DFT results

[PET-OMat-S+D3(BJ) (machine-learned potential)] hexagonal PtO2 (P63mc), (0001) biaxial strain, ε = +2%: volume = 12 Å³/atom
[r2SCAN meta-GGA] zinc-blende CdTe (F-43m), (110) biaxial strain, ε = -1%: volume = 35 Å³/atom; vs experiment: unstrained CdTe (F-43m): volume 34.01 Å³/atom (diffraction)
[DFT (PBEsol)] Sc3AlN4 (Cmmm), -1.5% biaxial strain in the (001) plane: volume = 10 Å³/atom
[HSE06 hybrid DFT] orthorhombic Na2Pd3O4 (Immm), +1% [001] uniaxial strain: volume = 12 Å³/atom
[PET-OMat-S (machine-learned potential)] rhombohedral ordered Mg0.6Hg0.4O (R-3m): volume = 12 Å³/atom
[DFT (PBEsol)] triclinic CsSiS3 (P-1): volume = 27 Å³/atom
[r2SCAN meta-GGA] triclinic RbMgAsBr3Cl3 (P1): volume = 32 Å³/atom
[optB86b-vdW] W4S5Se3 (P3m1), at 1 GPa: volume = 19 Å³/atom
[mBEEF] Ti3Pt (Pm-3n), at 3 GPa: volume = 15 Å³/atom; vs experiment: Ti3Pt (Pm-3n) at ambient pressure: volume 15.91 Å³/atom (diffraction)
[r2SCAN+D3(BJ)] tetragonal CaIn2Se4 (I422): volume = 27 Å³/atom
[r2SCAN meta-GGA] InGaS2 (Pmn21), -1.6% uniaxial strain along [010]: volume = 23 Å³/atom
[r2SCAN meta-GGA] orthorhombic Ru2PtAl3 (Cmmm): volume = 13 Å³/atom
[HISS+SOC] Ba3In2Zn (P4/mmm): volume = 38 Å³/atom
[r2SCAN meta-GGA] orthorhombic TaNb2Co6Cu3 (Immm): volume = 12 Å³/atom
[HISS] orthorhombic Pt2CuAl (Pmmm): volume = 14 Å³/atom
[DFT-LDA] Ba2SrH3O3Br3 (R3): volume = 19 Å³/atom
[Stillinger-Weber (force field)] trigonal Cd5HgSe4Te2 (P3m1): volume = 30 Å³/atom
[r2SCAN+SOC] orthorhombic LaYCu2Al6 (Amm2): volume = 19 Å³/atom
[rVV10] triclinic Hg3Bi2I2 (P-1) (remark: doubtful: it relaxed to a cell whose proportions differ from the given one's by over 8%): volume = 39 Å³/atom
[HSE06 hybrid DFT] hexagonal PdAl2 (P-62m): volume = 15 Å³/atom
[HSE03+SOC] TiB3 (C2/m): volume = 8 Å³/atom
[r2SCAN meta-GGA] orthorhombic ZnAg3 (Pmmm): volume = 16 Å³/atom
[DFT-LDA] monoclinic Sr4CaCdO6 (C2/m): volume = 15 Å³/atom
[DFT-LDA] SrCaSn (Pnma): volume = 32 Å³/atom; vs experiment: volume 35.12 Å³/atom (diffraction)